Compound	Symmetry	System	Method	Remark	Result	measured
Ga<sub>3</sub>Al<sub>5</sub>P<sub>4</sub>As<sub>4</sub>	R3m, #160	neutral missing As atom (next to 4 Al), 48-site supercell	HSE06	doubtful	theoretical widest gap near the Fermi level 0.506 eV; net spin moment of the cell 1 μB; largest spin moment on one atom 0.070 μB	-
Mg2Cd3S4Se	R3m	Mn substituting for Cd (site 3 of 3), 16.7% Mn	DD-r2SCANH	-	theoretical widest gap near the Fermi level 2.923 eV; theoretical gap between filled and empty levels 2.923 eV; net spin moment of the cell 5 μB; largest spin moment on one atom 4.546 μB	-
strontium scandium ruthenium oxide (Sr2ScRuO6)	R-3, no. 148	-	HSE06	not the ground state	theoretical widest gap near the Fermi level 1.954 eV; theoretical gap between filled and empty levels 1.954 eV; largest spin moment on one atom 2.157 μB	Sr2ScRuO6 (P21/c): ordered moment 1.97 μB (for Ru, 3 K, neutron powder diffraction)
hafnium triselenide (HfSe<sub>3</sub>)	P2<sub>1</sub>/m, #11	Pd at the Se position (site 3 of 3), substitution level 1/24	DD-PBE0	-	theoretical widest gap near the Fermi level 0.790 eV; theoretical gap between filled and empty levels 0.790 eV	undoped HfSe3 (ZrSe3 type, P21/m): optical gap 1.02 eV (diffuse reflectance spectroscopy)